First-principles data

Crystal  Space group  Case  Method  Remark  Result  experiment
cubic LaFeTe3  Pm-3m, no. 221  -  SevenNet-l3i5 (machine-learned potential)  -  formation energy per atom -0.52 eV per atom  -
tetragonal EuBi3  P4/mmm, no. 123  +0.75% (001) biaxial strain  GGA-PBEsol  -  net magnetic moment μ 0.00 μ_B/atom  -
rhombohedral Ga2AsBr  R3m, no. 160  -  rev-vdW-DF2  -  lowest zone-centre optic mode frequency (negative when imaginary) 36.34 1/cm  -
rhombohedral YMn2SbO6  R3, no. 146  -  PBE+U  -  largest atomic spin magnetic moment 4.600 Bohr magnetons  -
trigonal AgGaO2  P3m1, no. 156  -  r2SCAN meta-GGA  -  lowest zone-centre optic mode frequency (negative when imaginary) 21.58 1/cm  -
L10 PtMn  -  -  optB86b-vdW  -  theoretical bandgap 0.00 eV  band gap 0 eV (metallic, no gap)
trigonal InGa2BAs4  P3m1, no. 156  -  GGA-PBE  -  DOS within ~0.2 eV of EF 0.050 states/eV per atom  -
triclinic In2Ge4O11  P-1, no. 2  -  DFT-LDA  doubtful: it includes the strain energy of another functional's geometry  formation energy per atom -1.70 eV per atom  -
CoPd  Pm-3m  on the lattice of CoFe  GGA-PBE  doubtful  avg. Fermi velocity vF 2.661 10⁵ m/s  -
rhombohedral BaFe2HfO6  R3, no. 146  -  GGA-PBE  doubtful  effective mass of electrons 6.82 m_e  -
monoclinic Sn2SeTe  Cm, no. 8  cell parameters taken from Ge2SeTe  GGA-PBEsol  -  DOS within ~0.4 eV of EF 0.182 states/eV per atom  -
tetragonal RuCo2NiSi8  P4/mmm, no. 123  -  MACE-MPA-0 (machine-learned potential)  -  formation energy per atom -0.42 eV per atom  -